Calculated properties

formula	symmetry	case	functional	remark	result	lab value
(110)-oriented YZr4N4 surface	I4/m	-	r2SCAN meta-GGA	-	electron work function 2.52 eV	-
LiH2PO4	Pna21	-	r2SCAN meta-GGA	-	total magnetic moment per atom 0.00 μ_B/atom	-
chalcopyrite copper aluminum ditelluride	-	-	HSE06+D3	-	E_f -0.41 eV per atom	-
LiBC4N4	P-43m	(221) surface	r2SCAN meta-GGA	-	surface energy γ 0.29 J/m2	-
Dy2PdGe	P2_1/m	-	r2SCAN meta-GGA	4f moments left out	total magnetic moment per atom 0.00 μ_B/atom	-
potassium tungstate	C2/m	-	r2SCAN meta-GGA	-	total magnetic moment per atom 0.00 μ_B/atom	-
Sr4Ti3O10	I4/mmm	-	r²SCAN+U+rVV10	-	D_calc 5.09 g/cm³; E_hull (compound itself excluded from the hull) -1 meV/atom	-
calcium nitride hydride	R-3m	ion: H, by: vacancy, directions: 1	r²SCAN (on a learned potential's structures, which DFT didn't relax again where its forces were small, with any size correction from that potential's own relaxations)	-	migration energy for vacancy-mediated H diffusion along the most favorable pathway 0.67 eV	-
D019 Co3Pt	-	-	r²SCAN+DMFT at 600 K with a fixed double counting, paramagnetic	-	paramagnetic DMFT band gap 0.0 eV; max. long-lived local moment m_z (DMFT, PM phase) 0.84 μB	-
Cu2CdGeTe2S2	C2	(100) surface	r2SCAN meta-GGA	-	ionisation energy 4.89 eV	-
KSrBr3	R-3	-	r²SCAN+rVV10	-	incompressibility 17 GPa	-
Sc2Ni2Pb	Cmmm	-	r2SCAN meta-GGA	-	cell volume per atom 17.9 Å3/atom	-
Fe2CoGa	F-43m	-	the RPA on formation and cohesion (on r²SCAN's orbitals)	from ferromagnetic hcp Co	energy of formation from the elements within the RPA -0.199 eV per atom	-
(120)-oriented SrCoRuO5 surface	P2_1/c	-	r2SCAN meta-GGA	-	surface energy γ 0.64 J/m2	-
ilmenite-type CuVO3	R-3	-	a fit to the RPA's screening (on r²SCAN's bands)	-	range-separation parameter μ 1.41 Å⁻¹	-
silicon pyrophosphate	P6_3/m	-	r²SCAN+rVV10	-	D_calc 2.93 g/cm³; E_hull (compound itself excluded from the hull) 12 meV/atom; cohesive energy (E_coh) 5.73 eV per atom	SiP2O7 (AIII, monoclinic, P21/c): density 3.046 g/cm³ (single crystal, X-ray density, X-ray diffraction)
(010)-oriented Y2FeCo2 surface	Cmce	-	r2SCAN meta-GGA	-	electron work function 2.90 eV	-
Sc3RhC4	C2/m	compare: mixture	DFT-LDA	-	V_0 (LDA) 11.03 Å3/atom; formation energy in the local density approximation -0.617 eV per atom	volume 11.55 Å³/atom (diffraction)
Co8H	R-3m	double counting: fixed, bands: pbesol, kelvin: 600	PBEsol+DMFT at 600 K with a fixed double counting	-	percentage of magnetic-ion-derived states at the poorer edge of the DMFT gap E_g, reported as 0 if E_g is zero or set by a wide band 0.00 %; DMFT average long-lived local moment per Co atom 0.71 μB	-
Ti3SiC2	P63/mmc	-	r2SCAN meta-GGA	-	E_f -0.93 eV per atom	-
Mg2Ge3O8	P6_3mc	-	r2SCAN meta-GGA	-	total magnetic moment per atom 0.00 μ_B/atom	-
AgGa(SeO4)2	R-3	(10-14) surface	r²SCAN+rVV10	-	surface energy γ 0.49 J/m2	-
cubic strontium chromite	-	-	r2SCAN meta-GGA	-	E_f -2.68 eV per atom	-
zinc blende copper(I) chloride	F-43m	-	r2SCAN meta-GGA	-	total magnetic moment per atom 0.00 μ_B/atom	-
Na2Pb3S4	C2/m	temperature: 300	r²SCAN+rVV10	-	lattice contribution to the c-axis thermal conductivity at room temperature from Boltzmann transport theory at the r2SCAN level 1.07 W/m-K	-
Li3CuV4O12	C2	(110) surface	r2SCAN meta-GGA	-	surface energy γ 0.45 J/m2	-
SrScSi4N7	P6_3mc	-	r2SCAN meta-GGA	-	shear modulus G 132 GPa; Young's modulus E 324 GPa	-
(101)-oriented AgMg2AlSe4 surface	I-42m	-	r2SCAN meta-GGA	-	surface energy γ 0.53 J/m2	-
Ba2GeS4	Pnma	(001) surface	r²SCAN+rVV10	-	ionisation energy 4.74 eV	-
TiAsTe	Immm	-	r2SCAN meta-GGA	-	E_f -0.76 eV per atom	-
Ti3TaGa2N2	P3m1	-	r2SCAN meta-GGA	-	total magnetic moment per atom 0.00 μ_B/atom	-
spinel zinc ferrite	-	-	a test of r²SCAN's magnetic order (no splitting calculated)	not an altermagnet	mean altermagnetic spin-splitting energy calculated with the HSE06 hybrid functional 0.000 eV	-